According to r²SCAN, W6BeO12 [No. 148] has a lattice thermal conductivity in its best direction at 300 K by the Boltzmann equation in r2SCAN of 17.48 W/(m K).
At the r²SCAN level, 4H-AlN shows a lattice thermal conductivity in its best direction at 300 K by the Boltzmann equation in r2SCAN of 259.65 W/(m K).
According to r2SCAN+rVV10, Mo3W3Cs2Se6 [No. 174] (temperature: 300) has a lattice thermal conductivity in its best direction at 300 K by the Boltzmann equation in r2SCAN of 7.77 W/(m K), a mean lattice thermal conductivity with one isotope of each element at 300 K by the Boltzmann equation in r2SCAN of 3.19 W/(m K), a share of the heat-carrying phonons' scattering that is by four-phonon collisions at 300 K by the Boltzmann equation in r2SCAN of 7.9 %, a free path beyond which half of the heat is carried at 300 K by the Boltzmann equation in r2SCAN of 35.1 nm, a lattice thermal conductivity along a at 300 K by the Boltzmann equation in r2SCAN of 0.77 W/(m K) and a lattice thermal conductivity along b at 300 K by the Boltzmann equation in r2SCAN of 0.77 W/(m K).
At the r²SCAN level, CdSbAs [Pna21] (temperature: 300) shows a lattice thermal conductivity in its best direction at 300 K by the Boltzmann equation in r2SCAN of 3.64 W/(m K), a mean lattice thermal conductivity with one isotope of each element at 300 K by the Boltzmann equation in r2SCAN of 3.37 W/(m K), a share of the heat-carrying phonons' scattering that is by four-phonon collisions at 300 K by the Boltzmann equation in r2SCAN of 11.3 %, a free path beyond which half of the heat is carried at 300 K by the Boltzmann equation in r2SCAN of 171.5 nm, a lattice thermal conductivity along a at 300 K by the Boltzmann equation in r2SCAN of 3.28 W/(m K) and a lattice thermal conductivity along b at 300 K by the Boltzmann equation in r2SCAN of 3.13 W/(m K).
At the r2SCAN+rVV10 level, InBiS3 [No. 11] shows a lattice thermal conductivity in its best direction at 300 K by the Boltzmann equation in r2SCAN of 2.37 W/(m K).
According to r²SCAN, Al4GeO8 [No. 134] has a lattice thermal conductivity in its best direction at 300 K by the Boltzmann equation in r2SCAN of 32.80 W/(m K).
According to r²SCAN, Ac2Ge2O7 [No. 19] (temperature: 300) has a lattice thermal conductivity in its best direction at 300 K by the Boltzmann equation in r2SCAN of 1.26 W/(m K), a mean lattice thermal conductivity with one isotope of each element at 300 K by the Boltzmann equation in r2SCAN of 1.16 W/(m K), a share of the heat-carrying phonons' scattering that is by four-phonon collisions at 300 K by the Boltzmann equation in r2SCAN of 11.8 %, a free path beyond which half of the heat is carried at 300 K by the Boltzmann equation in r2SCAN of 24.3 nm, a lattice thermal conductivity along a at 300 K by the Boltzmann equation in r2SCAN of 1.11 W/(m K) and a lattice thermal conductivity along b at 300 K by the Boltzmann equation in r2SCAN of 1.09 W/(m K).
According to r2SCAN+rVV10, Cs2Rb3SnP3 [P21/c] (temperature: 300) has a lattice thermal conductivity in its best direction at 300 K by the Boltzmann equation in r2SCAN of 0.42 W/(m K), a mean lattice thermal conductivity with one isotope of each element at 300 K by the Boltzmann equation in r2SCAN of 0.39 W/(m K), a share of the heat-carrying phonons' scattering that is by four-phonon collisions at 300 K by the Boltzmann equation in r2SCAN of 11.4 %, a free path beyond which half of the heat is carried at 300 K by the Boltzmann equation in r2SCAN of 18.0 nm, a lattice thermal conductivity along a at 300 K by the Boltzmann equation in r2SCAN of 0.41 W/(m K) and a lattice thermal conductivity along b at 300 K by the Boltzmann equation in r2SCAN of 0.38 W/(m K).
At the r²SCAN level, AlGe2Si2As [P3m1] (temperature: 300) shows a lattice thermal conductivity in its best direction at 300 K by the Boltzmann equation in r2SCAN of 89.41 W/(m K), a mean lattice thermal conductivity with one isotope of each element at 300 K by the Boltzmann equation in r2SCAN of 99.16 W/(m K), a share of the heat-carrying phonons' scattering that is by four-phonon collisions at 300 K by the Boltzmann equation in r2SCAN of 12.7 %, a free path beyond which half of the heat is carried at 300 K by the Boltzmann equation in r2SCAN of 603.9 nm, a lattice thermal conductivity along a at 300 K by the Boltzmann equation in r2SCAN of 89.41 W/(m K) and a lattice thermal conductivity along b at 300 K by the Boltzmann equation in r2SCAN of 89.41 W/(m K).
At the r2SCAN+rVV10 level, SnIn2CdP4 [No. 121] (temperature: 300) shows a lattice thermal conductivity in its best direction at 300 K by the Boltzmann equation in r2SCAN of 26.72 W/(m K), a mean lattice thermal conductivity with one isotope of each element at 300 K by the Boltzmann equation in r2SCAN of 27.84 W/(m K), a share of the heat-carrying phonons' scattering that is by four-phonon collisions at 300 K by the Boltzmann equation in r2SCAN of 19.5 %, a free path beyond which half of the heat is carried at 300 K by the Boltzmann equation in r2SCAN of 477.8 nm, a lattice thermal conductivity along a at 300 K by the Boltzmann equation in r2SCAN of 26.72 W/(m K) and a lattice thermal conductivity along b at 300 K by the Boltzmann equation in r2SCAN of 26.72 W/(m K).
According to r²SCAN, IrRhNdLaO6 [No. 8] (temperature: 300) has a lattice thermal conductivity in its best direction at 300 K by the Boltzmann equation in r2SCAN of 27.22 W/(m K), a mean lattice thermal conductivity with one isotope of each element at 300 K by the Boltzmann equation in r2SCAN of 18.67 W/(m K), a share of the heat-carrying phonons' scattering that is by four-phonon collisions at 300 K by the Boltzmann equation in r2SCAN of 3.6 %, a free path beyond which half of the heat is carried at 300 K by the Boltzmann equation in r2SCAN of 45.8 nm, a lattice thermal conductivity along a at 300 K by the Boltzmann equation in r2SCAN of 13.09 W/(m K) and a lattice thermal conductivity along b at 300 K by the Boltzmann equation in r2SCAN of 27.22 W/(m K).
At the r²SCAN level, WLi2SiN4 [No. 82] (temperature: 300) shows a lattice thermal conductivity in its best direction at 300 K by the Boltzmann equation in r2SCAN of 19.73 W/(m K), a mean lattice thermal conductivity with one isotope of each element at 300 K by the Boltzmann equation in r2SCAN of 15.57 W/(m K), a share of the heat-carrying phonons' scattering that is by four-phonon collisions at 300 K by the Boltzmann equation in r2SCAN of 3.1 %, a free path beyond which half of the heat is carried at 300 K by the Boltzmann equation in r2SCAN of 67.2 nm, a lattice thermal conductivity along a at 300 K by the Boltzmann equation in r2SCAN of 13.00 W/(m K) and a lattice thermal conductivity along b at 300 K by the Boltzmann equation in r2SCAN of 13.00 W/(m K).
According to r2SCAN+rVV10, CdTe3 [No. 15] (temperature: 300) has a lattice thermal conductivity in its best direction at 300 K by the Boltzmann equation in r2SCAN of 0.49 W/(m K), a mean lattice thermal conductivity with one isotope of each element at 300 K by the Boltzmann equation in r2SCAN of 0.47 W/(m K), a share of the heat-carrying phonons' scattering that is by four-phonon collisions at 300 K by the Boltzmann equation in r2SCAN of 11.3 %, a free path beyond which half of the heat is carried at 300 K by the Boltzmann equation in r2SCAN of 14.7 nm, a lattice thermal conductivity along a at 300 K by the Boltzmann equation in r2SCAN of 0.45 W/(m K) and a lattice thermal conductivity along b at 300 K by the Boltzmann equation in r2SCAN of 0.47 W/(m K).
According to r2SCAN+rVV10, As2TeO8 [No. 12] (temperature: 300) has a lattice thermal conductivity in its best direction at 300 K by the Boltzmann equation in r2SCAN of 23.34 W/(m K), a mean lattice thermal conductivity with one isotope of each element at 300 K by the Boltzmann equation in r2SCAN of 15.93 W/(m K), a share of the heat-carrying phonons' scattering that is by four-phonon collisions at 300 K by the Boltzmann equation in r2SCAN of 4.0 %, a free path beyond which half of the heat is carried at 300 K by the Boltzmann equation in r2SCAN of 63.0 nm, a lattice thermal conductivity along a at 300 K by the Boltzmann equation in r2SCAN of 23.34 W/(m K) and a lattice thermal conductivity along b at 300 K by the Boltzmann equation in r2SCAN of 21.43 W/(m K).
According to r²SCAN, orthorhombic ZnGeN2 (temperature: 300, grain: 20) has a lattice thermal conductivity in its best direction at 300 K by the Boltzmann equation in r2SCAN of 67.83 W/(m K), a mean lattice thermal conductivity with one isotope of each element at 300 K by the Boltzmann equation in r2SCAN of 69.54 W/(m K), a share of the heat-carrying phonons' scattering that is by four-phonon collisions at 300 K by the Boltzmann equation in r2SCAN of 3.8 %, a free path beyond which half of the heat is carried at 300 K by the Boltzmann equation in r2SCAN of 462.6 nm, a lattice thermal conductivity along a at 300 K by the Boltzmann equation in r2SCAN of 62.39 W/(m K) and a lattice thermal conductivity along b at 300 K by the Boltzmann equation in r2SCAN of 63.09 W/(m K).
At the r²SCAN level, kesterite ZnAg2GeSe4 (temperature: 300) shows a lattice thermal conductivity in its best direction at 300 K by the Boltzmann equation in r2SCAN of 0.59 W/(m K), a mean lattice thermal conductivity with one isotope of each element at 300 K by the Boltzmann equation in r2SCAN of 0.56 W/(m K), a share of the heat-carrying phonons' scattering that is by four-phonon collisions at 300 K by the Boltzmann equation in r2SCAN of 33.3 %, a free path beyond which half of the heat is carried at 300 K by the Boltzmann equation in r2SCAN of 4.3 nm, a lattice thermal conductivity along a at 300 K by the Boltzmann equation in r2SCAN of 0.59 W/(m K) and a lattice thermal conductivity along b at 300 K by the Boltzmann equation in r2SCAN of 0.59 W/(m K).
At the r²SCAN level, BeZn3Se4 [No. 160] (temperature: 300) shows a lattice thermal conductivity in its best direction at 300 K by the Boltzmann equation in r2SCAN of 16.10 W/(m K), a mean lattice thermal conductivity with one isotope of each element at 300 K by the Boltzmann equation in r2SCAN of 16.18 W/(m K), a share of the heat-carrying phonons' scattering that is by four-phonon collisions at 300 K by the Boltzmann equation in r2SCAN of 13.0 %, a free path beyond which half of the heat is carried at 300 K by the Boltzmann equation in r2SCAN of 195.1 nm, a lattice thermal conductivity along a at 300 K by the Boltzmann equation in r2SCAN of 16.10 W/(m K) and a lattice thermal conductivity along b at 300 K by the Boltzmann equation in r2SCAN of 16.10 W/(m K).
According to r2SCAN+rVV10, lepidocrocite (FeO2H) [No. 36] (temperature: 300) (remark: without scattering by spins) has a lattice thermal conductivity in its best direction at 300 K by the Boltzmann equation in r2SCAN of 17.59 W/(m K), a mean lattice thermal conductivity with one isotope of each element at 300 K by the Boltzmann equation in r2SCAN of 12.72 W/(m K), a lattice thermal conductivity along a at 300 K by the Boltzmann equation in r2SCAN of 17.59 W/(m K), a lattice thermal conductivity along b at 300 K by the Boltzmann equation in r2SCAN of 5.49 W/(m K) and a lattice thermal conductivity along c at 300 K by the Boltzmann equation in r2SCAN of 14.97 W/(m K). Experiment gives FeO2H (goethite, Pnma) a thermal conductivity of 2.91 W/(m K) (polycrystal, 298 K).
According to r²SCAN, SnHfO4 [No. 113] has a lattice thermal conductivity in its best direction at 300 K by the Boltzmann equation in r2SCAN of 25.51 W/(m K).
At the r²SCAN level, MgCo2O4 [Pnma] shows a lattice thermal conductivity in its best direction at 300 K by the Boltzmann equation in r2SCAN of 25.90 W/(m K) and a ratio of the lattice thermal conductivity to the linear expansion at 300 K in r2SCAN of 1.97 MW/m.
According to r²SCAN, Ti2SnO6 [P-31m] has a lattice thermal conductivity in its best direction at 300 K by the Boltzmann equation in r2SCAN of 7.98 W/(m K) and a rise in the lattice thermal conductivity in r2SCAN at 300 K with one isotope of each element of 0.7 %.
According to r²SCAN, wurtzite BAs [P63mc] (temperature: 300) has a lattice thermal conductivity in its best direction at 300 K by the Boltzmann equation in r2SCAN of 1168.13 W/(m K), a mean lattice thermal conductivity with one isotope of each element at 300 K by the Boltzmann equation in r2SCAN of 1238.09 W/(m K), a share of the heat-carrying phonons' scattering that is by four-phonon collisions at 300 K by the Boltzmann equation in r2SCAN of 24.6 %, a free path beyond which half of the heat is carried at 300 K by the Boltzmann equation in r2SCAN of 1045.8 nm, a lattice thermal conductivity along a at 300 K by the Boltzmann equation in r2SCAN of 1168.13 W/(m K) and a lattice thermal conductivity along b at 300 K by the Boltzmann equation in r2SCAN of 1168.13 W/(m K). Experimentally, BAs (F-43m) has a thermal conductivity of 1320 W/(m K) (295 K).
According to r2SCAN+rVV10, 2H-WSe2 has a lattice thermal conductivity in its best direction at 300 K by the Boltzmann equation in r2SCAN of 57.50 W/(m K).
According to r²SCAN, AlSi2C2N [P3m1] (temperature: 300, grain: 20) has a lattice thermal conductivity in its best direction at 300 K by the Boltzmann equation in r2SCAN of 290.42 W/(m K), a mean lattice thermal conductivity with one isotope of each element at 300 K by the Boltzmann equation in r2SCAN of 280.20 W/(m K), a share of the heat-carrying phonons' scattering that is by four-phonon collisions at 300 K by the Boltzmann equation in r2SCAN of 1.3 %, a free path beyond which half of the heat is carried at 300 K by the Boltzmann equation in r2SCAN of 274.2 nm, a lattice thermal conductivity along a at 300 K by the Boltzmann equation in r2SCAN of 290.42 W/(m K) and a lattice thermal conductivity along b at 300 K by the Boltzmann equation in r2SCAN of 290.42 W/(m K).
At the r²SCAN level, ZnMg2S3 [No. 9] shows a lattice thermal conductivity in its best direction at 300 K by the Boltzmann equation in r2SCAN of 14.02 W/(m K).
According to r²SCAN, Zn2CdMgSb4 [No. 4] (temperature: 300) has a lattice thermal conductivity in its best direction at 300 K by the Boltzmann equation in r2SCAN of 1.77 W/(m K), a mean lattice thermal conductivity with one isotope of each element at 300 K by the Boltzmann equation in r2SCAN of 1.68 W/(m K), a share of the heat-carrying phonons' scattering that is by four-phonon collisions at 300 K by the Boltzmann equation in r2SCAN of 7.7 %, a free path beyond which half of the heat is carried at 300 K by the Boltzmann equation in r2SCAN of 91.8 nm, a lattice thermal conductivity along a at 300 K by the Boltzmann equation in r2SCAN of 1.76 W/(m K) and a lattice thermal conductivity along b at 300 K by the Boltzmann equation in r2SCAN of 1.68 W/(m K).
At the r²SCAN level, Li2SiS3 [No. 44] (temperature: 300, grain: 20) shows a lattice thermal conductivity in its best direction at 300 K by the Boltzmann equation in r2SCAN of 22.77 W/(m K), a mean lattice thermal conductivity with one isotope of each element at 300 K by the Boltzmann equation in r2SCAN of 13.36 W/(m K), a share of the heat-carrying phonons' scattering that is by four-phonon collisions at 300 K by the Boltzmann equation in r2SCAN of 13.9 %, a free path beyond which half of the heat is carried at 300 K by the Boltzmann equation in r2SCAN of 60.1 nm, a lattice thermal conductivity along a at 300 K by the Boltzmann equation in r2SCAN of 22.77 W/(m K) and a lattice thermal conductivity along b at 300 K by the Boltzmann equation in r2SCAN of 7.51 W/(m K).
At the r2SCAN+rVV10 level, Hg2GeTe4 [No. 82] (temperature: 300) shows a lattice thermal conductivity in its best direction at 300 K by the Boltzmann equation in r2SCAN of 1.25 W/(m K), a mean lattice thermal conductivity with one isotope of each element at 300 K by the Boltzmann equation in r2SCAN of 1.10 W/(m K), a share of the heat-carrying phonons' scattering that is by four-phonon collisions at 300 K by the Boltzmann equation in r2SCAN of 17.5 %, a free path beyond which half of the heat is carried at 300 K by the Boltzmann equation in r2SCAN of 56.8 nm, a lattice thermal conductivity along a at 300 K by the Boltzmann equation in r2SCAN of 1.25 W/(m K) and a lattice thermal conductivity along b at 300 K by the Boltzmann equation in r2SCAN of 1.25 W/(m K). As measured, it has a thermal conductivity of 1 W/(m K) (polycrystal, 323 K, less the electrons' part).
According to r2SCAN+D4, HfCl2 [No. 194] (temperature: 300) has a lattice thermal conductivity in its best direction at 300 K by the Boltzmann equation in r2SCAN of 67.42 W/(m K), a mean lattice thermal conductivity with one isotope of each element at 300 K by the Boltzmann equation in r2SCAN of 49.49 W/(m K), a share of the heat-carrying phonons' scattering that is by four-phonon collisions at 300 K by the Boltzmann equation in r2SCAN of 7.4 %, a free path beyond which half of the heat is carried at 300 K by the Boltzmann equation in r2SCAN of 147.6 nm, a lattice thermal conductivity along a at 300 K by the Boltzmann equation in r2SCAN of 67.42 W/(m K) and a lattice thermal conductivity along b at 300 K by the Boltzmann equation in r2SCAN of 67.42 W/(m K).
At the r²SCAN level, BiLaO3 [No. 161] (temperature: 300) shows a lattice thermal conductivity in its best direction at 300 K by the Boltzmann equation in r2SCAN of 2.68 W/(m K), a mean lattice thermal conductivity with one isotope of each element at 300 K by the Boltzmann equation in r2SCAN of 2.53 W/(m K), a share of the heat-carrying phonons' scattering that is by four-phonon collisions at 300 K by the Boltzmann equation in r2SCAN of 9.5 %, a free path beyond which half of the heat is carried at 300 K by the Boltzmann equation in r2SCAN of 16.7 nm, a lattice thermal conductivity along a at 300 K by the Boltzmann equation in r2SCAN of 2.68 W/(m K) and a lattice thermal conductivity along b at 300 K by the Boltzmann equation in r2SCAN of 2.68 W/(m K).
At the r²SCAN level, half-Heusler HfIrSb [F-43m] (temperature: 300) shows a lattice thermal conductivity in its best direction at 300 K by the Boltzmann equation in r2SCAN of 22.33 W/(m K), a mean lattice thermal conductivity with one isotope of each element at 300 K by the Boltzmann equation in r2SCAN of 22.82 W/(m K), a share of the heat-carrying phonons' scattering that is by four-phonon collisions at 300 K by the Boltzmann equation in r2SCAN of 7.1 %, a free path beyond which half of the heat is carried at 300 K by the Boltzmann equation in r2SCAN of 55.1 nm, a lattice thermal conductivity along a at 300 K by the Boltzmann equation in r2SCAN of 22.33 W/(m K) and a lattice thermal conductivity along b at 300 K by the Boltzmann equation in r2SCAN of 22.33 W/(m K).
At the r²SCAN level, KBaBiUO7 [Imma] (temperature: 300) shows a lattice thermal conductivity in its best direction at 300 K by the Boltzmann equation in r2SCAN of 1.97 W/(m K), a mean lattice thermal conductivity with one isotope of each element at 300 K by the Boltzmann equation in r2SCAN of 1.64 W/(m K), a share of the heat-carrying phonons' scattering that is by four-phonon collisions at 300 K by the Boltzmann equation in r2SCAN of 12.9 %, a free path beyond which half of the heat is carried at 300 K by the Boltzmann equation in r2SCAN of 8.6 nm, a lattice thermal conductivity along a at 300 K by the Boltzmann equation in r2SCAN of 1.60 W/(m K) and a lattice thermal conductivity along b at 300 K by the Boltzmann equation in r2SCAN of 1.97 W/(m K).